Computed values

formula  symmetry  case  functional  remark  highest optical phonon frequency at Γ [cm^-1]  measured
Ba3SrNb2O9  P-3m1  -  SevenNet-0+D3(BJ) (machine-learned potential)  without LO-TO splitting  802  -
Al3PSb2  P3m1  -  r2SCAN meta-GGA  without LO-TO splitting  420  -
Y2AlGaW2O12  P-3  -  DFT (PBEsol)  without LO-TO splitting  895  -
Pt2AgGa2  P-3m1  -  PET-OMat-S (machine-learned potential)  without LO-TO splitting  193  -
W2VMo  Fm-3m  lattice fixed to that of Nb2VMo  MACE-MPA-0 (machine-learned potential)  without LO-TO splitting  234  -
Rb3RhH6  Fm-3m  -  r2SCAN meta-GGA  without LO-TO splitting  1934  -
Ag2ZnSiO4  Pc  +1% [001] uniaxial strain, lateral dimensions fixed  PET-MAD-S 1.6 (machine-learned potential)  without LO-TO splitting  900  -
delafossite CuAlO2  R-3m  uniaxial strain ∥ [0001]: +2%  DFT (PBEsol)  without LO-TO splitting  721  unstrained CuAlO2 (delafossite, R-3m): highest zone-centre phonon = 767 cm⁻¹ (powder, Raman spectroscopy)
Li2PbGeSe4  I-42m  -  r2SCAN meta-GGA  without LO-TO splitting  350  -
Cu3PSe4  P-43m  biaxially strained by +0.5% in the (001) plane  DFT (PBEsol)  without LO-TO splitting  307  -
BaCaFe  P21/m  -  r2SCAN meta-GGA  without LO-TO splitting  204  -
CdIn2Te4  I4/m  -  DFT (PBEsol)  without LO-TO splitting  186  CdIn2Te4 (I-42m): highest zone-centre phonon = 169 cm⁻¹ (infrared reflectivity)